According to r2SCAN+D4, Al3B5N8 (#156) has a calculated band-gap energy of 0.00 eV.
At the rev-vdW-DF2 level, WReO6 (#51) (remark: doubtful) shows a DOS within ~0.4 eV of E_F of 0.220 states/eV per atom.
According to LDA, gallium arsenide (GaAs) (-1.5% biaxial strain in the (110) plane) has a total energy per atom referenced to zero strain of 5.130 meV per atom and a direction-averaged in-plane stress σ_ip (positive for tension) of -2.496 GPa.
According to SCAN, a nanosheet of hafnium nitride iodide (HfNI) has a calculated smallest valence-to-conduction band gap at the same k-point of 2.455 eV.
According to LDA, Tl2Na2PBr (#99) has a minimum optical phonon frequency ω_min at the Γ point (imaginary modes negative) of -47.55 cm^-1.
At the PBE level, Sn7C3Ge4 (#160) shows a density ρ of 5.770 g/cm3, an average nearest-neighbor distance of 2.409 Å, an a-axis lattice constant of 4.041 Å, a c-axis lattice parameter of 70.67 Å and a mean first-shell distance ⟨R⟩ for the Sn site of 2.498 Å.
According to PBEsol, sodium hexafluoroarsenate (NaAsF6) (#225) (remark: doubtful) has a harmonic mean of the directional hole effective masses of 5.846 m_e.
According to r²SCAN, Cu4ICl3 (#215) (-3% biaxial strain in the (111) plane) (remark: doubtful) has a minimum first-shell distance around I of 2.515 Å and a maximum first-shell I–neighbour separation r_max of 2.574 Å.
According to PBE+D3(BJ), HfZrGe2O8 (#25) has a calculated band-gap energy of 1.09 eV.
According to LDA, WO3 (Pm-3m) has an average volume per atom of 13.4 Å^3/atom. When WO3 (P21/c) is measured, the volume is 13.24 Å³/atom (diffraction).
At the PBE level, vanadium dioxide(B) (#12) shows a DOS within ~0.4 eV of E_F of 0.392 states/eV per atom, an electron spin polarization in an energy window around E_F of 97.76 % and a largest on-site spin moment of 1.349 μ_B.
According to LDA, scandium aluminate (ScAlO3) (#12) (-1.5% biaxial strain in the (001) plane) has an a-axis lattice constant of 10.69 Å, a lattice parameter b of 2.919 Å, a c-axis lattice parameter of 6.526 Å, a density ρ of 4.024 g/cm3, an average nearest-neighbor distance of 1.886 Å and a minimum first-shell distance around O of 1.776 Å. As measured, unstrained ScAlO3 (perovskite, Pnma) has a density of 4.28 g/cm³.
According to PBEsol, HfTa3C4 (#12) has an average volume per atom of 11.2 Å^3/atom.
According to PBE+U, Cs2Cr2P2O7 (Imm2) has a largest on-site spin moment of 2.970 μ_B.
At the SevenNet-l3i5 (machine-learned potential) level, AlInO3 (R-3c) shows an average volume per atom of 10.3 Å^3/atom.
According to revPBE, Al3GaN4 (Pm-3m) (at 16 GPa) (remark: without LO-TO splitting) has a highest phonon wavenumber at q = 0 (without LO–TO splitting) of 712 cm^-1.